Simulation summary

zinc-blende AlN(110) slab, 4.6-Å-thick slab by DFT (PBEsol) => ionisation energy 5.24 eV [measured: AlN (P63mc): ionisation energy = 9.5 eV (air-exposed epitaxial film, unchanged after sputter and anneal, synchrotron ARUPS)]
SnSi2N4(010) slab (P21/m), 7.6-Å-thick slab by rSCAN => ionisation energy 5.83 eV
InGaPAs (R3m), (11-20) surface, 8.3 Å film by HSE06@PBE => ionisation energy 5.48 eV
In3PAsSb(100) slab (Imm2), 4.4-Å-thick slab by DFT (PBE) => ionisation energy 4.78 eV
CaCl2(110) slab (Fm-3m), 9.4-Å-thick slab by DFT (PBEsol) => ionisation energy 6.31 eV
wurtzite SiGe (P63mc), (11-20) surface, 9.9 Å film, hydrogen-capped by DFT (PBEsol) => ionisation energy 4.60 eV
ScGaN2(010) slab (Pmc21), 11.8-Å-thick slab by DFT (PBEsol) => ionisation energy 3.87 eV
CaMg2Sb2 (P-3m1), (0001) surface, 14.9 Å film by DFT (PBEsol) => ionisation energy 3.91 eV
wurtzite InP (P63mc), (10-10) surface, 14.2 Å film by DFT-LDA => ionisation energy 5.28 eV [measured: InP (phase not stated): ionisation energy = 5.69 eV (photothreshold)]
chalcopyrite ZnSnP2(110) slab (I-42d), 7.9-Å-thick slab by PBEsol+D3 => ionisation energy 5.17 eV [measured: ZnSnP2 (I-42d): ionisation energy = 5.2 eV]
LaYO3(11-20) slab (P3m1), 7.6-Å-thick slab by DFT (PBEsol) => ionisation energy 4.23 eV
Ge2SeTe (P21/m), two-dimensional structure, 2 ML by rev-vdW-DF2 => ionisation energy 4.57 eV
cadmoselite (CdSe), (10-10)-oriented surface, 11.4-Å-thick slab by MS2 => ionisation energy 5.84 eV [measured: CdSe (P63mc): ionisation energy = 6.65 eV]
In5P4As (R3m), (11-20) surface, 8.5 Å film by AM05 => ionisation energy 5.02 eV
Pb2OFCl(110) slab (Cmme), 5.3-Å-thick slab by HSE06 hybrid DFT => ionisation energy 6.17 eV
H2FeO2, Co substituting for Fe in a sheet, 1 in 7 by HSE03 (remark: doubtful: the result may owe much to the strain of another method's geometry) => ionisation energy 2.36 eV
MgZnSSe(11-20) slab (P3m1), 12.1-Å-thick slab by HSE06@PBE => ionisation energy 6.73 eV
ZrGeTe4(110) slab (Cmc21), 11.5-Å-thick slab by DFT-LDA => ionisation energy 4.93 eV
KInS2 (R-3m), (11-20) surface, 5.8 Å film by DFT-LDA => ionisation energy 4.63 eV
CdZnSe2(010) slab (Cm), 4.1-Å-thick slab by DFT-LDA => ionisation energy 6.11 eV
CaFI(11-20) slab (P63/mmc), 8.3-Å-thick slab by DFT (PBE) => ionisation energy 5.80 eV
clinopyroxene MgGeO3(001) slab, 5.1-Å-thick slab by PBE+D3(BJ) => ionisation energy 6.43 eV
PtS2 (P-3m1), two-dimensional structure, layer count 1 by optB88-vdW => ionisation energy 6.63 eV
SnGeH, sheet by PBE+SOC => ionisation energy 4.41 eV
In3Se2S (Cm), two-dimensional structure, layer count 1 by r2SCAN+D3(BJ) (remark: doubtful) => ionisation energy 6.30 eV
Cd2SSe(110) slab (P4/mmm), 5.5-Å-thick slab by DFT (PBEsol) => ionisation energy 5.30 eV
zinc-blende GaP (F-43m), (110) surface, 15.6 Å film by HSE06@PBE => ionisation energy 5.73 eV [measured: ionisation energy = 6.01 eV ((110) face)]
Te5Se(100) slab (P2), 17.4-Å-thick slab by PBE+D3 => ionisation energy 5.01 eV
Janus SnSSe (P3m1), sheet, 2 layers by PBEsol+D3 (remark: doubtful) => ionisation energy 6.65 eV
Mg3NP (Pnma), (100) surface, 11.8 Å film by DFT-LDA => ionisation energy 3.28 eV
In2O3, (0001) film, about 10 Å thick by DFT-LDA => ionisation energy 7.05 eV
HgZnTe2(11-20) slab (R3m), 8.8-Å-thick slab by DFT (PBE) => ionisation energy 4.96 eV